Mg3AlN3 (space group P4/mmm, No. 123)
functional: DFT-r2SCAN
remark: without LO-TO splitting
highest optical phonon frequency at Γ: 983 cm^-1

NbS2 (space group R-3m, No. 166), under biaxial strain of -1.5% in the (0001) plane
functional: DFT (LDA)
remark: without LO-TO splitting
highest optical phonon frequency at Γ: 418 cm^-1
expt.: unstrained NbS2 (3-layer polytype, R3m): highest zone-centre phonon = 450 cm⁻¹ (Raman spectroscopy)

ordered Si0.1Ge0.9 (space group I-4m2, No. 119), uniaxial strain ε = -0.8% along [110]
functional: DFT (LDA)
remark: without LO-TO splitting
highest optical phonon frequency at Γ: 402 cm^-1

YSc5WO12 (space group P1, No. 1), under biaxial strain of +1% in the (001) plane
functional: DFT-PBEsol
remark: without LO-TO splitting
highest optical phonon frequency at Γ: 810 cm^-1

MgZnSi2Sb3P (space group P1, No. 1), uniaxial strain ε = -1.6% along [001]
functional: DFT-PBEsol
remark: without LO-TO splitting
highest optical phonon frequency at Γ: 439 cm^-1

B1 ScS, uniaxial strain ε = -0.75% along [001]
functional: SOGGA
remark: without LO-TO splitting
highest optical phonon frequency at Γ: 350 cm^-1

Cs2Sn2PSb (space group P3m1, No. 156)
functional: DFT-PBEsol
remark: without LO-TO splitting
highest optical phonon frequency at Γ: 253 cm^-1

GeSSe (space group Cc, No. 9)
functional: PET-MAD-S 1.6 (machine-learned potential)
remark: without LO-TO splitting
highest optical phonon frequency at Γ: 375 cm^-1